Computed values

compound  symmetry  system  experiment  functional  remark  result
zincblende zinc monosulfide  -  uniaxial strain ε = +1% along [110]  -  MACE-MPA-0 (machine-learned potential)  -  E_strain 0.521 meV atom⁻¹; tension-positive uniaxial stress 0.826 GPa
zinc-blende GaAs  F-43m  -1.5% biaxial strain in the (111) plane  -  PET-OMat-S (machine-learned potential)  -  E_strain 4.619 meV atom⁻¹; average in-plane normal stress (+ tensile, − compressive) -2.175 GPa
rhombohedral Al₂NP  R3m  -  -  PET-MAD-S 1.6+D3(BJ) (machine-learned potential)  -  formation enthalpy -0.8 eV/atom
Ca4TeSe3  Pm-3m  -  -  PBEsol  -  Hill-averaged shear modulus GH 31.72 GPa; polycrystalline Young's modulus (Hill) 78.09 GPa; highest Gamma-point phonon wavenumber of the calculated cell 235.8 cm-1; ΔH_mix relative to CaSe (Fm3̄m) and CaTe (Fm3̄m) 36.55 meV atom⁻¹; Poisson's ratio (Voigt–Reuss–Hill average) 0.231; polycrystalline longitudinal sound velocity 4.726 km/s
Nowotny–Juza lithium zinc phosphide  -  uniaxial strain ε = -1% along [001]  -  PBEsol  -  density 3.756 g/cm³; average nearest-neighbor distance 2.457 Å; min. Zn–1NN distance 2.457 Å; distance from Zn to its farthest first-shell neighbor 2.457 Å; average transverse strain 0.225 %
cubic TiFe intermetallic  Pm3̄m  -  -  SCAN  -  DOS within ~0.4 eV of EF 0.256 states/eV per atom
β-Sn  I41/amd  +2.4% biaxial strain in the (001) plane, other dimensions held  Sn (β-Sn, I41/amd): highest zone-centre phonon 126.6 cm⁻¹ (Γ5 mode, zero-pressure value of fit to pressure data, Raman spectroscopy)  PET-OMAD-S (machine-learned potential)  without LO-TO splitting  highest phonon wavenumber at q = 0 (without LO–TO splitting) 111 cm-1
body-centered tetragonal indium metal  -  (001)-plane biaxial strain: +1.5%, cell clamped out of plane  -  PBEsol  -  basal-plane ρλ 6.992 10⁻¹⁶ Ω m²; c-axis resistivity–mean free path product 7.621 10⁻¹⁶ Ω m²; E_strain 3.059 meV atom⁻¹; average in-plane normal stress (+ tensile, − compressive) 1.315 GPa
hcp metallic silver  -  (0001)-plane biaxial strain: +1%  unstrained Ag (Fm-3m): plasma energy 9.17 eV (Drude fit to measured dielectric function), plasma energy 9.2 eV (Drude fit with constant interband permittivity), plasma energy 9 eV  r²SCAN  -  DOS within ~0.2 eV of EF 0.277 states/eV per atom; average electron speed at the Fermi level 13.75 10⁵ m/s; intraband plasma frequency ωp (isotropic average) 9.152 eV; Drude ħω_p (ab-plane component) 9.109 eV; c-axis Drude plasma frequency 9.238 eV; directionally averaged resistivity–mean free path product 8.521 10⁻¹⁶ Ω m²
hexagonal Au₂AgSn intermetallic  P6̄m2  -  -  PBE  -  DOS within ~0.2 eV of EF 0.496 states/eV per atom; average electron speed at the Fermi level 7.561 10⁵ m/s
beta-brass (ZnCu)  -  (111)-plane biaxial strain: -2%  -  MACE-MPA-0 (machine-learned potential)  -  lowest ω_opt(Γ) (< 0 if imaginary) 184.5 cm-1
NaAlSi  P4/nmm  at 2 GPa  -  PBEsol  -  bulk modulus B0 52 GPa
rock-salt ScAs  Fm-3m  +1.2% biaxial strain in the (001) plane  -  PBEsol  -  c-axis resistivity–mean free path product 38.12 10⁻¹⁶ Ω m²; E_strain 4.016 meV atom⁻¹; average in-plane normal stress (+ tensile, − compressive) 2.638 GPa
zincblende boron antimonide  -  -  -  GW (G0W0 from PBE)  -  calculated band gap Eg 1.1 eV
stishovite (silicon(IV) oxide)  P4₂/mnm  at p = 8 GPa  SiO2 (P42/mnm) at ambient pressure: optical gap 8.75 eV (single crystal, 290 K, optical absorption threshold)  r²SCAN  -  calculated minimum direct energy gap 6.907 eV
cubic hafnium platinum silicide (HfPtSi)  F4̄3m  -  HfPtSi (Pnma): volume 15.91 Å³/atom (diffraction)  PET-OMat-S (machine-learned potential)  -  volume per atom 19 A^3/atom